First-principles data

Formula  Symmetry  System  Method  Remark  Result  measured
B1 N2 Sc1  Pmma, No. 51  -  DFT-LDA  -  calculated Eg 0.25 eV  -
Sr  Im-3m  +0.75% biaxial strain in the (111) plane  DFT (r2SCAN)  -  D(E) averaged from about 0.2 eV below to about 0.2 eV above EF 1.592 states/eV per atom; avg. Fermi velocity vF 2.903 10⁵ m/s; total energy per atom referenced to zero strain 0.498 meV atom⁻¹; mean in-plane stress σ∥ (positive = tensile) 0.201 GPa  -
Bi3 Cd1 Cs1 Mg3  Pmm2, No. 25  -  r²SCAN+D3(BJ)  -  electron effective mass 0.11 m_e  -
As1 Fe1 O6 Sr2  I4/m, No. 87  spin-polarized, FM  hybrid DFT (HSE06)  -  electron effective mass 0.57 m_e  -
Cd1 Co1 Fe1  P63/mmc, No. 194  -  DFT (r2SCAN)  -  calculated Eg 0.00 eV  -
Cd2 Pb3 S5  I4/mmm, No. 139  -  MACE-MPA-0 (machine-learned potential)  -  frequency of the lowest Γ-point optical mode (negative values denote imaginary frequencies) -83.78 cm-1  -
Mo1 O9 Ti1 W1  P4mm, No. 99  -  hybrid DFT (HSE06)  -  magnetization M 0.17 Bohr magnetons per atom  -
I1 K1 Ni1 O6  P312, No. 149  -1.2% [0001] uniaxial strain  hybrid DFT (HSE06)  -  calculated Eg 3.25 eV  -
Ag1 Bi2 Hg1 Sr2  P3m1, No. 156  +1.5% (0001) biaxial strain  DFT (PBEsol)  -  D(E) averaged from about 0.4 eV below to about 0.4 eV above EF 0.338 states/eV per atom; total energy per atom referenced to zero strain 2.151 meV atom⁻¹; mean in-plane stress σ∥ (positive = tensile) 0.601 GPa  -
Co2 Ni1 Pt1 Si2  P-4m2, No. 115  -  DFT-LDA  -  atomic volume 12.5 Å^3/atom  -
Na1 Nb1 O6 Pb1 Sr1  F-43m, No. 216  -  DD-RSH-CAM  -  calculated Eg 4.46 eV  -
FeSi2  Fm-3m  -  SCAN  -  atomic volume 12.7 Å^3/atom  FeSi2 (P4/mmm): volume = 12.47 Å³/atom (diffraction)
Ba2 Bi1 Br1  R-3m, No. 166  -  DFT (r2SCAN)  -  electron effective mass 0.42 m_e  -
tetragonal SrTiO3  I4/mcm  +1.5% biaxial strain in the (110) plane, other dimensions held  HSE06+BSE  -  lowest direct exciton binding energy 0.363 eV; index of refraction n at a wavelength of 589 nm accounting for electron-hole attraction 2.513  unstrained SrTiO3 (cubic perovskite, Pm-3m): refractive index = 2.38 (single crystal, n0)
Si1 Sn1  Pm-3m, No. 221  -  GFN1-xTB (tight binding)  -  atomic volume 17.2 Å^3/atom  -
C4H3BrN2  P21/c, No. 14  at 2 GPa  rVV10  -  electron effective mass 3.74 m_e  -
Zr4N4BrClI2  Ama2  -  SOGGA  -  electron effective mass 0.42 m_e  -
Cd1 Hg1 Se2  I-42d, No. 122  -  hybrid DFT (HSE06)  -  calculated Eg 0.65 eV  -
Hg1 Pb3 S2 Se2  R3m, No. 160  -  hybrid DFT (HSE06)  -  calculated min. direct gap 0.901 eV  -
ZrPt5Cu2  I4/mmm  -  EAM (force field)  -  c44 54.41 GPa; Poisson's ratio νH in the Hill approximation 0.409; aggregate compressional wave velocity VP 3.692 km s⁻¹; transverse acoustic velocity vT in polycrystalline form 1.450 km s⁻¹; elastic-constant Debye temperature TD 198.9 K  -
Ba2 Cd1 P2  Cmc21, No. 36  -  hybrid DFT (HSE06)  -  calculated min. direct gap 1.387 eV  -
Bi2 Cd1 S4  C2/m, No. 12  -  mBEEF  doubtful: it includes the strain energy of another functional's geometry  heat of formation -0.42 eV atom⁻¹  -
Ge2Te5  C2/m  -  DFT (PBEsol)  -  heat of formation 0.01 eV atom⁻¹  -
C10H8As3O6Ta  C2, No. 5  -  rVV10  -  calculated Eg 1.54 eV  -
Ge2 Hf1 O8 Ti1  Imm2, No. 44  +0.75% (001) biaxial strain  BEEF-vdW  -  atomic volume 10.9 Å^3/atom  -
PuPt2Si2  P4/nmm  +0.5% biaxial strain in the (001) plane  DFT (PBEsol)  not the ground state  lattice strain Δd/d0 of the (001) planes -0.586 %  -
C1 O2  P42/mnm, No. 136  at 1.5 GPa  r²SCAN+D3(BJ)  -  unit cell dimension c 4.542 Å; density 1.952 g/cm3; ⟨dNN⟩ 1.159 Å  C1 O2 (solid, Pa-3) at ambient pressure: density = 1.565 g/cm³ (193 K)
Al2 Ir3 Mn1  P-3m1, No. 164  at 5 GPa  PBEsol+SOC  -  magnetization M 0.67 Bohr magnetons per atom  -
Au2 Cu1  Cmmm, No. 65  -  DFT (r2SCAN)  -  atomic volume 15.7 Å^3/atom  -
Co5 Mo1 Si4  P4/mmm, No. 123  -  DFT (PBEsol)  -  bulk modulus 250 GPa  -
Bi2 I1 Te1  R-3m, No. 166  -2.4% biaxial strain in (0001), no Poisson relaxation  r²SCAN+D3(BJ)  -  total energy per atom referenced to zero strain 10.15 meV atom⁻¹; mean in-plane stress σ∥ (positive = tensile) -1.841 GPa  -
Mn3Fe2Pd  P3m1  on the lattice of Mn3Fe2Ni  DFT (PBEsol)  -  c13 187.6 GPa; c33 616.7 GPa; c44 130.8 GPa; maximum site-projected spin moment 0.921 μB; Poisson's ratio νH in the Hill approximation 0.299; aggregate compressional wave velocity VP 7.562 km s⁻¹  -